Simulation summary

rock-salt BaO (Fm-3m), at 1 GPa | PET-MAD-S 1.6+D3(BJ) (machine-learned potential) (remark: without LO-TO splitting) | maximum zone-center phonon frequency (no LO-TO splitting) 130 cm-1; vs lab value: BaO (Fm-3m) at ambient pressure: highest zone-centre phonon = 146 cm⁻¹ (infrared TO mode)
B4N3P (Imm2) | GFN1-xTB (tight binding) (remark: without LO-TO splitting) | maximum zone-center phonon frequency (no LO-TO splitting) 1497 cm-1